Computed values

crystal; symmetry; case; method; result; expt.
WSSe; #51; atomically thin sheet, 1 layer; HSE06+D3(BJ); calculated energy band gap 2.13 eV; WSSe (P3m1): optical gap = 1.9 eV (film, 1 layer, 0 K, photoluminescence)
Hf2CrN3(001) slab; #139; 13.1 Å film; HSEsol; magnetic moment 0.53 μB per atom; -
YAlGe2O7; C2; neutral Ge vacancy, 33-atom cell, from the pure elements; HSE06; defect formation enthalpy ΔH_f 11.36 eV; -
AgAsO3(110) slab; #12; 16.3 Å film; HISS; calculated energy band gap 2.99 eV; -